First-principles data

When Ca₂NaRbP₂ (P4mm) is calculated with optB88-vdW, the average volume per atom is 30.3 Å³/atom.
When Na₂ClBr (R-3m) is calculated with PBEsol+D3(BJ), the average volume per atom is 22.5 Å³/atom.
When Mo₅Lu (P4/mmm) (under uniaxial strain of +0.5% in the [100] direction) is calculated with PET-OMAD-S (machine-learned potential), the average volume per atom is 16.6 Å³/atom.
When Zn₃Mg₂S₅ (I-4m2) is calculated with WC, the average volume per atom is 20.6 Å³/atom.
We ran PET-OMAD-S+D3(BJ) (machine-learned potential) on Al₂GaAs₃ (P3m1) and found that its average volume per atom is 22.2 Å³/atom.
When IrPdCuGa (F-43m) (at 10 GPa) is calculated with optPBE-vdW, the average volume per atom is 13.4 Å³/atom.
When Zr₂SSe₂Te (P3m1) is calculated with optB86b-vdW, the average volume per atom is 26.0 Å³/atom.
When Al₃MoTi₂ (Cmmm) is calculated with r2SCAN+SOC, the average volume per atom is 15.6 Å³/atom.
When delafossite CuInO2 (R-3m) is calculated with HISS, the average volume per atom is 13.5 Å³/atom. In the lab, it shows a volume of 13.60 Å³/atom (diffraction).
When CuIn₅ (P-3m1) is calculated with PBEsol, the average volume per atom is 23.0 Å³/atom.
We ran PBEsol on Ca₄N₂ClI (P-6m2) (under uniaxial strain of -3% in the [11-20] direction) and found that its average volume per atom is 19.9 Å³/atom.
When Ru₂LaZnGe₂ (P4mm) is calculated with HSE06, the average volume per atom is 19.2 Å³/atom.
When Y₄Se₃SCl₄ (Fmm2) is calculated with r2SCAN+D3(BJ), the average volume per atom is 28.1 Å³/atom.
We ran MACE-MPA-0+D3(BJ) (machine-learned potential) on Si₂Sb₂Te₅Se (P1) and found that its average volume per atom is 30.2 Å³/atom.
When AlBAs₂ (R3m) (-2% biaxial strain parallel to (0001)) is calculated with LDA, the average volume per atom is 17.1 Å³/atom.
We ran SG4 on NbTa₂HfC₄ (Pmmm) and found that its average volume per atom is 11.2 Å³/atom.
When RhNiMg₄ (Cmmm) is calculated with PBEsol, the average volume per atom is 16.7 Å³/atom.
When MoFe2AlN (P4/mmm) is calculated with r2SCAN, the average volume per atom is 11.8 Å³/atom.
When γ′-tetracobalt nitride (under uniaxial strain of +2% in the [111] direction) is calculated with PET-OMat-S (machine-learned potential), the average volume per atom is 10.4 Å³/atom.
We ran PBEsol on YLa₃O (Pm-3m) (at 1 gigapascals) and found that its average volume per atom is 26.0 Å³/atom.
When Pt₃RuSr₈ (Pm-3m) is calculated with TM, the average volume per atom is 32.5 Å³/atom.
We ran r2SCAN on Cr₂V (Fd-3m) and found that its average volume per atom is 12.3 Å³/atom.
When MnFrCl₃ (P6₃/mmc) is calculated with HSE06 (remark: not the ground state), the average volume per atom is 31.1 Å³/atom.
When Mg₂Pb₄S₃Se₃ (C2/m) is calculated with HSE06, the average volume per atom is 25.1 Å³/atom.